Formula  Space group  System  Theory  Remark  Result  measured
TiSnS2Te2  P3m1, no. 156  -  PBE+D3(BJ)  -  formation energy -0.63 eV/atom  -
PtNiGe2  Pmn2_1, no. 31  -  DFT-PBE  -  density of states within about 0.4 eV of the Fermi level 0.338 states/eV per atom  -
TaS2  -  two-dimensional (2D) nanosheet  PET-OMat-S (machine-learned potential)  doubtful: it includes the strain energy of another functional's geometry  formation energy -1.04 eV/atom  -
FeSeS  P2/m, no. 10  1 + 1 superlattice  DFT-PBEsol  -  transverse speed of sound in a polycrystal 4.218 km/s; elastic Debye temperature 567.7 K  -
MoSe2  -  two-dimensional (2D) nanosheet, two layers, turned 180°, Se over a hollow  hybrid DFT (HSE06)  -  ionization energy 5.50 eV  -
PtSSe  -  sheet, two layers, turned 180°, Se over Se  hybrid DFT (HSE06)  -  calculated smallest direct gap 1.790 eV  -
MgNb3  Pm-3n, no. 223  -  LAK  doubtful: it includes the strain energy of another functional's geometry  formation energy 0.25 eV/atom  -
Co2NiCu  P2/m, no. 10  -  SevenNet-l3i5 (machine-learned potential)  -  shear modulus (Hill average) 77.79 GPa; Young's modulus (Hill average) 206.5 GPa; Poisson's ratio (Hill average) 0.328; longitudinal speed of sound in a polycrystal 5.827 km/s; transverse speed of sound in a polycrystal 2.951 km/s; elastic Debye temperature 440.7 K  -
ScAlO3  Cm, no. 8  -  DFT-PBEsol  -  density 3.581 g/cm³; mean distance to the nearest neighbour 1.866 Å; lattice constant a 12.51 Å; lattice constant b 3.109 Å; lattice constant c 5.914 Å; β of the conventional cell 104.8 °  ScAlO3 (perovskite, Pnma): density 4.28 g/cm³
NaAgCl2  P4/mmm, no. 123  1 + 1 superlattice  DFT-PBE  -  hole mass (harmonic mean over directions) 0.704 m_e  -
ordered NbAs0.5P0.5  Cm, no. 8  -  DFT-PBE  -  lattice constant a 12.06 Å; lattice constant b 3.400 Å; lattice constant c 6.842 Å; density 7.196 g/cm³; mean distance to the nearest neighbour 2.561 Å; β of the conventional cell 106.3 °  -
InGaS2  -  sheet  r2SCAN+D4  doubtful: it includes the strain energy of another functional's geometry  formation energy -0.70 eV/atom  -
AuNiPdSn  P3m1, no. 156  -  PET-OMat-S (machine-learned potential)  -  formation energy -0.09 eV/atom  -
La3Lu  Imm2, no. 44  -  DFT-PBEsol  -  density of states within about 0.4 eV of the Fermi level 1.587 states/eV per atom  -
YNi2  Fd-3m  -  PET-OMat-S (machine-learned potential)  -  volume 15.3 Å³/atom  volume 15.36 Å³/atom (diffraction)
TiMoSiGe  P-6m2, no. 187  2 + 2 superlattice  PET-OMAD-S (machine-learned potential)  -  formation energy -0.37 eV/atom  -
ordered W0.5Mo0.5S2  P-6m2, no. 187  -  PBE+D3(BJ)  -  formation energy -0.98 eV/atom  -
EuIn2Ge2  P4mm  -  DFT-PBEsol  -  density 6.239 g/cm³; mean distance to the nearest neighbour 2.838 Å; lattice constant a 4.422 Å; lattice constant c 7.169 Å; mean distance from Ge to its 5 nearest neighbours 2.897 Å  -
WSTe  -  two-dimensional (2D) nanosheet, two layers, turned 180°, S over W  DFT (LDA)  doubtful  ionization energy 3.38 eV  -
ZrTaCP  P4/mmm, no. 123  -  optB88-vdW  -  calculated band gap 0.00 eV  -
Pt2GeSi  Pmc21  -  DFT-PBE  -  volume 16.2 Å³/atom  -
4H-ZnSe  -  -  PBE+D3(BJ)  -  calculated band gap 1.35 eV  ZnSe (F-43m): band gap 2.58 eV (298 K, direct)
MoWB8  Pmmn  2 + 2 superlattice  DFT (r2SCAN)  -  volume 8.5 Å³/atom  -
GaTe  -  sheet, two layers, turned 180°, Te over a hollow  PBE+D3(BJ)  -  calculated smallest direct gap 1.209 eV  -